Calculations on ordered Ge0.5Si2.5N4 [I-4] with r²SCAN yield a calculated largest energy gap near the Fermi level of 4.274 eV and a calculated occupied-unoccupied gap of 4.274 eV.
With revPBE+D3(BJ), we obtain for the neutral P_As defect (site 1 of 2) in In3Ga2P3As2 [Cm] (30-atom simulation cell) a calculated largest energy gap near the Fermi level of 0.238 eV and a calculated occupied-unoccupied gap of 0.238 eV.
With PBE+D3(BJ), we obtain for the neutral Li_i defect in Na2HgO2 [I4/mmm] (25-atom simulation cell) a calculated largest energy gap near the Fermi level of 1.639 eV and a calculated occupied-unoccupied gap of 0.000 eV.
Calculations on the neutral V_O defect (next to 1 Ge and 2 Si) in ordered Ge0.5Si0.5O2 [P21/c] (36-atom simulation cell) with PBE+D3 yield a calculated largest energy gap near the Fermi level of 2.456 eV and a calculated occupied-unoccupied gap of 2.456 eV.
With HSE06, we obtain for In2GaAl2As5 [Cm] a calculated largest energy gap near the Fermi level of 1.018 eV and a calculated occupied-unoccupied gap of 1.018 eV.
Measurements on Sr2NiTeO6 (C2/m) find an optical gap of 3.71 eV (from a Tauc plot for direct transitions, at 298 K, by diffuse reflectance, on a powder). With HSE06, we obtain for the La_Sr defect in Sr2NiTeO6 [I4/m] (1-in-10 replacement) (remark: not the ground state; doubtful: the moment doesn't fit the electron count, so bands are partly filled on this k-mesh) a calculated largest energy gap near the Fermi level of 3.380 eV, a calculated occupied-unoccupied gap of 0.000 eV, a total spin magnetic moment of the cell of 9.25 μB and a highest spin magnetic moment among all atomic sites of 1.677 μB.
As measured, undoped GeO2 (rutile, P42/mnm) has an optical gap of 5.35 eV (direct-allowed transition). With HSE06@PBE, we obtain for the Sb_Ge defect in cristobalite-type GeO2 [P41212] (1-in-8 replacement) a calculated largest energy gap near the Fermi level of 2.228 eV, a calculated occupied-unoccupied gap of 1.445 eV, a total spin magnetic moment of the cell of 1 μB and a highest spin magnetic moment among all atomic sites of 0.181 μB.
With PBE0, we obtain for the neutral V_O defect (next to 1 Ti and 1 Zr) in Pb2ZrTiO6 [Pmm2] (30-atom simulation cell) (remark: doubtful) a calculated largest energy gap near the Fermi level of 2.396 eV.
Experimentally, WS2 (P63/mmc) has a band gap of 1.49 eV (scanning tunnelling spectroscopy). With HSE06@PBE, we obtain for 2H-WS2 a calculated largest energy gap near the Fermi level of 1.496 eV and a calculated occupied-unoccupied gap of 1.496 eV.
With PBE, we obtain for the neutral V_In defect (next to 4 P) in In2Ga2P3As [R3m] (32-atom simulation cell) a calculated largest energy gap near the Fermi level of 0.333 eV and a calculated occupied-unoccupied gap of 0.000 eV.
With PBE0+D3(BJ)-ATM, we obtain for ScInSi2O7 [C2] a calculated largest energy gap near the Fermi level of 6.241 eV and a calculated occupied-unoccupied gap of 6.241 eV.
With LDA, we obtain for TaNb2N3 [Cm] a calculated largest energy gap near the Fermi level of 0.406 eV and a calculated occupied-unoccupied gap of 0.406 eV.
With PBE, we obtain for the neutral H_i defect in Ge3N4 [I-43d] (28-atom simulation cell) a calculated largest energy gap near the Fermi level of 1.479 eV and a calculated occupied-unoccupied gap of 0.000 eV.
With LDA, we obtain for ordered W0.5Mo0.5Te2 [P-3m1] a calculated largest energy gap near the Fermi level of 0.717 eV and a calculated occupied-unoccupied gap of 0.717 eV.
Calculations on the neutral V_Cl defect (site 2 of 2) in Cs2PtCl3F3 [Fmm2] (36-atom simulation cell) with r²SCAN yield a calculated largest energy gap near the Fermi level of 1.738 eV and a calculated occupied-unoccupied gap of 1.738 eV.
Calculations on the Br_Se defect (site 2 of 3) in W2Mo2S5Se3 [P3m1] (1-in-9 replacement) with SCAN yield a calculated largest energy gap near the Fermi level of 0.388 eV and a calculated occupied-unoccupied gap of 0.000 eV.
Calculations on the Te_P defect in Al3PAs2 [P3m1] (biaxial ε∥ = +1.2% in (0001) ({111} in cubic indices), 1/4 substitution) with PBEsol yield a calculated largest energy gap near the Fermi level of 0.841 eV and a calculated occupied-unoccupied gap of 0.000 eV.
Calculations on LiBiCl6 [R-3] with PBE yield a calculated largest energy gap near the Fermi level of 4.344 eV and a calculated occupied-unoccupied gap of 0.469 eV.
With HSE06, we obtain for the Ga_Zn defect in HgZnSeTe [R3m] (1-in-7 replacement) (remark: doubtful) a calculated largest energy gap near the Fermi level of 0.754 eV and a total spin magnetic moment of the cell of 1 μB.
In the lab, HfTiO4 (orthorhombic, Pbcn) shows an optical gap of 3.42 eV (nanostructure, nanocrystalline sputtered film, allowed indirect transition, optical transmission). With vdW-DF2, we obtain for a neutral Hf-on-Ti antisite in HfTiO4 [Pmn21] (24-atom cell) a calculated largest energy gap near the Fermi level of 3.297 eV and a calculated occupied-unoccupied gap of 3.297 eV.
Calculations on the Cu_Zn defect in monoclinic ZnWO4 (1-in-4 replacement) with HSE06 (remark: doubtful) yield a calculated largest energy gap near the Fermi level of 2.952 eV.
Experimentally, undoped SrTiO3 (Pm-3m) has a band gap of 3.2 eV (bulk). With TPSS, we obtain for a vanadium dopant on a Ti site in cubic perovskite SrTiO3 (V doping level: 25%) a calculated largest energy gap near the Fermi level of 1.351 eV and a calculated occupied-unoccupied gap of 0.000 eV.
With HSEsol, we obtain for ordered Ge1.5Si1.5N4 [R3] a calculated largest energy gap near the Fermi level of 4.751 eV and a calculated occupied-unoccupied gap of 4.751 eV.
With PW91, we obtain for a neutral Sn vacancy in SnSi2C3 [P3m1] (24-atom cell) (remark: doubtful: the moment doesn't fit the electron count, so bands are partly filled on this k-mesh) a calculated largest energy gap near the Fermi level of 0.306 eV and a calculated occupied-unoccupied gap of 0.000 eV.
With HSE06@PBE, we obtain for GeSi2N4 [Pm] a calculated largest energy gap near the Fermi level of 5.288 eV and a calculated occupied-unoccupied gap of 5.288 eV.
Calculations on the neutral V_S defect (site 3 of 5) in a sheet of ordered Sc2Se0.5S2.5 (30-atom simulation cell) with HSE06 yield a calculated largest energy gap near the Fermi level of 1.978 eV and a calculated occupied-unoccupied gap of 0.282 eV.
With PBEsol+D3, we obtain for Cu2BiSbS4 [Pmn21] a calculated largest energy gap near the Fermi level of 0.474 eV and a calculated occupied-unoccupied gap of 0.474 eV.
Measurements on GaAlO3 (alloy, R-3c) find a band gap of 6.45 eV (film, XPS energy-loss onset). With PBE, we obtain for N substituting for O (next to 3 Al and 1 Ga) in beta-GaAlO3 [C2/m] (16.7% N) a calculated largest energy gap near the Fermi level of 1.964 eV and a calculated occupied-unoccupied gap of 0.000 eV.
With PW91, we obtain for a neutral Zn vacancy (next to 1 S and 3 Se) in Zn2SSe [P3m1] (36-atom cell) (remark: doubtful: the moment doesn't fit the electron count, so bands are partly filled on this k-mesh) a calculated largest energy gap near the Fermi level of 1.606 eV and a calculated occupied-unoccupied gap of 0.000 eV.
With HSE06, we obtain for the neutral Te_i defect in BiSb3Se3Te3 [Cm] (30-atom simulation cell) a calculated largest energy gap near the Fermi level of 0.331 eV and a calculated occupied-unoccupied gap of 0.331 eV.
Calculations on GaAl5As6 [Cm] with PBE0@PBE yield a calculated largest energy gap near the Fermi level of 2.924 eV and a calculated occupied-unoccupied gap of 2.924 eV.
Calculations on ordered Ge0.7Si0.3 [R3m] with PBE0@PBE yield a calculated largest energy gap near the Fermi level of 1.584 eV and a calculated occupied-unoccupied gap of 1.584 eV.